{"compound": "CdHgZn2S4", "space_group": "Cm", "system": "at 4 GPa", "method": "optB88-vdW+U", "computed band gap [eV]": 1.17}
{"compound": "tetragonal PdNiGe (palladium nickel germanide)", "space_group": "P4/nmm, tetragonal", "system": "(110) biaxial strain, ε = -0.75%", "method": "HSE06 hybrid DFT", "computed band gap [eV]": 0.00}
{"compound": "rhombohedral SrCaPBr", "space_group": "R3m, rhombohedral", "system": "cell parameters taken from SrCaAsBr", "method": "DSH", "computed band gap [eV]": 2.91}
{"compound": "trigonal ordered Sc0.25Al0.75N", "space_group": "P3m1, trigonal", "system": "(0001) biaxial strain, ε = +0.5%", "method": "HSE06 hybrid DFT", "computed band gap [eV]": 4.25}
{"compound": "zircon-type lutetium vanadate", "space_group": "I4_1/amd, tetragonal", "system": "uniaxially strained by +2.4% along [001], zero transverse strain", "experiment": "unstrained LuVO4 (I41/amd): band gap = 3.76 eV (optical absorption)", "method": "DD-r²SCANH", "computed band gap [eV]": 5.38}
{"compound": "monoclinic MgCdHgZnTe4", "space_group": "Pm, monoclinic", "method": "GW (G0W0@r²SCAN)", "computed band gap [eV]": 1.70}
{"compound": "rhombohedral HfV2C2 (hafnium vanadium carbide)", "space_group": "R-3m, rhombohedral", "method": "r²SCAN+SOC", "computed band gap [eV]": 0.00}
{"compound": "3R-niobium(IV) sulfide", "system": "(0001) biaxial strain, ε = -0.5%", "experiment": "unstrained NbS2 (2H, P63/mmc): band gap = 0 eV (a metal, no gap)", "method": "r²SCAN+D3(BJ)", "computed band gap [eV]": 0.00}
{"compound": "ErPtBi", "space_group": "F-43m", "system": "+2% biaxial strain in the (001) plane", "method": "LDA+U+SOC", "computed band gap [eV]": 0.00}
{"compound": "tetragonal intermetallic NbIr2Cu", "space_group": "P4/mmm, tetragonal", "method": "WC", "computed band gap [eV]": 0.00}
{"compound": "SrMgTi2N4", "space_group": "P4mm", "method": "GLLB-SC", "computed band gap [eV]": 2.06}
{"compound": "tetragonal Na2TlPO4", "space_group": "I-42m, tetragonal", "method": "HSE06 hybrid DFT", "computed band gap [eV]": 4.75}